[r²SCAN+SOC] titanium(IV) phosphide in Pnma: average volume per atom = 16.3 A^3/atom
[SOGGA] Zr2TiAg3Zn3In3 in Cmm2: average volume per atom = 17.6 A^3/atom
[MACE-MPA-0 (machine-learned potential)] Ba₂MgCd₃Sb₄ (barium magnesium cadmium antimonide) in C222: average volume per atom = 32.1 A^3/atom
[r2SCAN] ordered Hf₀.₅Ti₀.₅O₂ in P-42₁m: average volume per atom = 11.5 A^3/atom
[HSE06] Hf₂AlC MAX phase in P6₃/mmc: average volume per atom = 16.6 A^3/atom
[vdW-DF2] Na₂YInO₄ (sodium yttrium indium oxide) in P2/m: average volume per atom = 14.0 A^3/atom
[rVV10] indium monosulfide in P-6m2: average volume per atom = 27.2 A^3/atom; vs experiment: InS (Pnnm): volume 23.29 Å³/atom (diffraction)
[WC] rock-salt SrO in Fm-3m: average volume per atom = 16.9 A^3/atom; vs experiment: volume 14.99 Å³/atom (diffraction)
[r²SCAN+rVV10] IrPdO₂ (iridium palladium oxide) in R-3m: average volume per atom = 12.5 A^3/atom
[r2SCAN] InSc3Ag2 in P4/mmm: average volume per atom = 20.8 A^3/atom
[PET-OMat-S (machine-learned potential)] MnAl₂ intermetallic in P4/mmm: average volume per atom = 16.0 A^3/atom
[LDA] Ge₂SnS₂Se in P3m1: average volume per atom = 20.9 A^3/atom
[PBEsol] ordered Zn₀.₅Cd₀.₅S in P-4m2: average volume per atom = 21.8 A^3/atom
[SCAN] K₆O₂S in P-31m, under an applied pressure of 1.5 GPa: average volume per atom = 28.2 A^3/atom
[r2SCAN] W5Mo4 in I4/mmm, at 5 GPa: average volume per atom = 15.5 A^3/atom
[vdW-DF3-opt2] PtSiGe in Pmn2₁: average volume per atom = 16.9 A^3/atom
[PET-MAD-S 1.6 (machine-learned potential)] ScYTl₂Te₃S in Pm: average volume per atom = 31.4 A^3/atom
[LAK] Ca₂RhSi (calcium rhodium silicide) in Amm2: average volume per atom = 24.6 A^3/atom
[PBEsol+D3(BJ)] LiInP (lithium indium phosphide) in P-3m1: average volume per atom = 20.1 A^3/atom
[r2SCAN] antiperovskite Mg₃NAs, under an applied pressure of 2.5 GPa: average volume per atom = 14.4 A^3/atom
[PBEsol] rock-salt titanium carbide: average volume per atom = 9.9 A^3/atom; vs experiment: volume 10.13 Å³/atom (diffraction)
[PBEsol] Ca₄GeS₅ in I4, under an applied pressure of 2 GPa: average volume per atom = 21.3 A^3/atom
[HSE06] Cd₅ZnTe₃SSe₂ in Cm: average volume per atom = 30.3 A^3/atom
[mBEEF] Mg₃HfPd₄ intermetallic in P4/mmm: average volume per atom = 16.2 A^3/atom
[PET-OMAD-S (machine-learned potential)] Ca₆SeTeS₄ in C2: average volume per atom = 24.2 A^3/atom
[PBEsol] CaLa₂Cd₃ intermetallic in P4/mmm: average volume per atom = 28.3 A^3/atom
[HSE06] EuLaPd₂Sb₂ (europium lanthanum palladium antimonide) in P-3m1: average volume per atom = 26.0 A^3/atom
[r2SCAN] gamma-triphosphorus pentanitride, under an applied pressure of 16 GPa: average volume per atom = 8.4 A^3/atom; vs experiment: P3N5 (Imm2) at ambient pressure: volume 9.25 Å³/atom (diffraction)
[rVV10] PtTe in R-3m: average volume per atom = 24.4 A^3/atom; vs experiment: volume 22.65 Å³/atom (diffraction)
[rVV10] TiTe3 in P21/m, at 4 GPa: average volume per atom = 26.0 A^3/atom
[HSE06] NbRh intermetallic in P2/m: average volume per atom = 15.5 A^3/atom; vs experiment: NbRh (P4/mmm): volume 15.38 Å³/atom (diffraction)
[MS0] RbH2PO3S in Cm: average volume per atom = 15.7 A^3/atom